At the PBEsol level, HfAl$_{2}$Si (I$\bar{4}$m2, no. 119) shows a mean density of states in a window of roughly ±0.2 eV centred on E$_{F}$ of 0.244 states/eV per atom, an average Fermi velocity of 5.134 10⁵ m/s, a ħω_p (directional average) of 3.594 eV, a bare in-plane plasma frequency ω$_{p}$,ab of 3.817 eV, an orientation-averaged ρλ product of 23.99 10⁻¹⁶ Ω m² and a ρλ figure of merit for basal-plane transport of 21.82 10⁻¹⁶ Ω m².
At the PBEsol level, vanadium aluminum carbide (V$_{2}$AlC) (R$\bar{3}$m, no. 166) shows an elastic modulus C$_{13}$ of 95.82 GPa, an elastic modulus C$_{33}$ of 327.8 GPa, an elastic modulus C$_{44}$ of 35.25 GPa, a Hill-averaged Poisson ratio of 0.310, an aggregate compressional wave velocity V$_{P}$ of 7.481 km/s and a transverse acoustic velocity v$_{T}$ in polycrystalline form of 3.923 km/s. In the lab, V2AlC (211 MAX phase, P63/mmc) shows a Poisson's ratio of 0.2. In the lab, V2AlC (P63/mmc) shows a longitudinal speed of sound of 7.989 km/s (polycrystal, ultrasonic speeds of sound) and a transverse speed of sound of 4.913 km/s (polycrystal, ultrasonic speeds of sound).
At the r2SCAN level, Ti$_{3}$Cu$_{4}$ (I4/mmm, no. 139) (-1% uniaxial strain parallel to [001]) shows a lowest optical-branch frequency at the BZ center (negative for an imaginary mode) of 117.0 1/cm.
According to PET-OMat-S (machine-learned potential), Ba2Pt2Zn (Immm) (remark: without LO-TO splitting) has an ω$_{max}$(Γ) of 153 1/cm.
At the PET-OMat-S (machine-learned potential) level, AgPbInS$_{3}$ (Cm, no. 8) shows a bulk elastic modulus of 38 GPa.
According to LDA, Ag$_{2}$HgZrSTe$_{3}$ (Cm, no. 8) (remark: doubtful: it includes the strain energy of another functional's geometry) has a ΔE$_{f}$ of -0.28 eV per atom.
At the r2SCAN level, MgCd$_{3}$Te$_{3}$Se (R3m, no. 160) shows a lowest optical-branch frequency at the BZ center (negative for an imaginary mode) of 37.22 1/cm, a ⟨ε$_{∞}$⟩ of 6.525 and a n$_{avg}$ (long-wavelength limit, mean over directions) of 2.554.
According to LDA, Fe$_{2}$ZnGaAl$_{2}$ (Amm2, no. 38) (remark: doubtful: it includes the strain energy of another functional's geometry) has an alloy formation enthalpy from the I4mm parent compounds FeGaAl and FeZnAl of 5.222 meV atom⁻¹.
According to PBEsol, β1-Cu$_{3}$Al (Fm$\bar{3}$m, no. 225) has a cell volume per atom of 12.0 Å³ per atom.
At the AM05 level, MgHgSi$_{2}$As$_{4}$ (I$\bar{4}$, no. 82) shows a cell volume per atom of 23.7 Å³ per atom.
At the PBEsol level, Cs3RbTe2 (P-4m2) (-1.5% biaxial strain in the (001) plane) shows a lowest optical-branch frequency at the BZ center (negative for an imaginary mode) of 37.82 1/cm, a ⟨ε$_{∞}$⟩ of 3.650, a n$_{avg}$ (long-wavelength limit, mean over directions) of 1.911 and a double refraction (n$_{e}$ − n$_{o}$) of 0.011.
According to optB88-vdW, Zr$_{8}$AlIn (P4/m, no. 83) (remark: doubtful: it includes the strain energy of another functional's geometry) has a ΔE$_{f}$ of -0.18 eV per atom.